DFT results

| formula | space group | case | expt. | functional | remark | result |
|---|---|---|---|---|---|---|
| NaAlS2 | R-3m | - | - | DFT-HSE06 | - | lowest optical-branch frequency at the BZ center (negative for an imaginary mode) -104.6 cm^-1 |
| rock-salt CaO | Fm-3m | +3.6% shear strain between [110] and [001] | unstrained CaO (NaCl structure, Fm-3m): smallest direct gap 6.88 eV (2 K, at X) | DFT-HSE06 | - | computed minimum direct band gap 5.663 eV; strain energy per atom 4.529 meV/atom; tangential stress 2.919 GPa |
| InGaTe2 | P4/mmm | at 1.5 GPa | - | DFT-r2SCAN | - | V/N 27.1 A^3/atom |
| SnCuLa | P63mc | - | - | DFT-HSE06 | doubtful | stiffness matrix element C33 86.24 GPa; stiffness matrix element C44 48.61 GPa; Hill-averaged Poisson ratio 0.226; longitudinal wave velocity of the polycrystalline aggregate 4.282 km/s; transverse acoustic velocity vT in polycrystalline form 2.549 km/s; Debye characteristic temperature from elastic data 286.6 K |
| Al4Ga3InLa2Ba2 | I4mm | - | - | DFT-r2SCAN | without LO-TO splitting | highest-frequency Γ mode without LO–TO splitting 281 cm^-1 |
| C2FNO | P-1 | - | - | HSE06+D3 | - | theoretical density 1.537 g/cc; mean nearest-neighbour distance 1.198 Å; lattice parameter a 4.204 Å; unit-cell edge length b 5.885 Å; lattice constant c 6.783 Å; average distance from the F site to its first coordination shell 1.322 Å |
| HfPd2Ge2 | I4/mmm | - | - | DFT-PBEsol | - | lowest optical-branch frequency at the BZ center (negative for an imaginary mode) 56.73 cm^-1 |
| AlOCl | Pmmn | - | a = 3.61, b = 3.62, c = 7.67 Å (diffraction, on the paper's own axes), density 2.6 g/cm³ (powder, X-ray density, X-ray diffraction) | r2SCAN+D3(BJ) | - | lattice parameter a 3.139 Å; unit-cell edge length b 3.611 Å; lattice constant c 7.793 Å; theoretical density 2.949 g/cc; mean nearest-neighbour distance 2.002 Å; average distance d_avg from Al to the 6 nearest atoms 2.043 Å |
| Al2GaAg2 | P-3m1 | - | - | r2SCAN+D3(BJ) | - | formation energy from the elements 0.11 eV per atom |
| RhAuZr | I4mm | - | - | DFT (LDA) | - | formation energy from the elements -0.69 eV per atom |
| Cs2Mg2PAs | P4mm | - | - | DFT-HSE06 | - | computed electronic band gap 1.95 eV |
| Bi2Ca4BaO2 | Pmm2 | - | - | DFT-PBEsol | - | Debye characteristic temperature from elastic data 223.1 K |
| RuNi3Si8 | Pm-3m | - | - | GFN1-xTB (tight binding) | - | V/N 15.2 A^3/atom |
| Na5NCl2 | R-3m | - | - | optB88-vdW | - | V/N 21.2 A^3/atom |
| defect chalcopyrite In2CdTe4 | - | at a pressure of 2 GPa | In2CdTe4 (I-4) at ambient pressure: smallest direct gap 1.25 eV | PBEsol+D3 | - | computed minimum direct band gap 0.847 eV |
| RhV2 | Fd-3m | constrained to the Fe2Rh lattice | - | DFT-HSE06 | - | D(E) averaged from about 0.2 eV below to about 0.2 eV above EF 0.449 states/eV per atom |
| RaLi2GeSe4 | I-42m | +1.6% isotropic strain within the (001) plane | - | PET-MAD-S 1.6 (machine-learned potential) | - | V/N 27.8 A^3/atom |
| RhZnScO4 | Imma | - | - | r2SCAN+rVV10 | - | formation energy from the elements -2.22 eV per atom |
| Cu4SiP | R-3m | - | - | DFT-PBEsol | - | formation energy from the elements -0.04 eV per atom |
| CuFeN | P4/nmm | at a pressure of 8 GPa | - | DFT-HSE06 | - | magnetic moment 1.41 μB per atom |
| Rh3Ti2Y | P4/mmm | - | - | PET-OMAD-S (machine-learned potential) | - | lowest optical-branch frequency at the BZ center (negative for an imaginary mode) -40.13 cm^-1 |
| ZrAuIn | P63mc | - | - | DFT-PBEsol | - | K0 113 GPa |
| PtOs4Hf | F-43m | - | - | SevenNet-l3i5 (machine-learned potential) | - | formation energy from the elements -0.05 eV per atom |
| ZnMg4S4Se | R3m | - | - | DFT-r2SCAN | - | theoretical density 2.703 g/cc; mean nearest-neighbour distance 2.428 Å; lattice parameter a 4.007 Å; lattice constant c 49.03 Å; avg. NN distance at the Mg site (4 neighbors) 2.459 Å |
| Bi3Al2Ga | Imm2 | - | - | r2SCAN+SOC | - | formation energy from the elements 0.03 eV per atom |
| LuPO4 | P4/nbm | - | LuPO4 (I41/amd): volume 11.44 Å³/atom (298 K, diffraction) | MACE-MPA-0 (machine-learned potential) | - | V/N 10.6 A^3/atom |
| NbPd2Cu | P4/mmm | - | - | WC | doubtful: a missing or small moment may come from starting with too little spin, or none | largest local magnetic moment (spin contribution) 0.000 μ_B |
| In4N3Sb | Pmm2 | - | - | DFT-HSE06 | - | lowest optical-branch frequency at the BZ center (negative for an imaginary mode) 57.38 cm^-1 |
| ZrMg2O4 | C2/m | - | - | DFT-PBEsol | - | formation energy from the elements -2.99 eV per atom |
| Li3PSe4 | Pmn21 | at a pressure of 1.5 GPa | - | DFT-r2SCAN | - | lowest optical-branch frequency at the BZ center (negative for an imaginary mode) 40.13 cm^-1; mean electronic dielectric constant ε∞ 4.702; directionally averaged long-wavelength refractive index 2.168 |
| NaCa4B3N6 | Im-3m | - | - | rVV10 | without LO-TO splitting | highest-frequency Γ mode without LO–TO splitting 1727 cm^-1 |
| Pd3Si2 | R-3m | -1.2% isotropic strain within the (0001) plane | - | DFT-PBEsol | doubtful | strain energy per atom 3.510 meV/atom |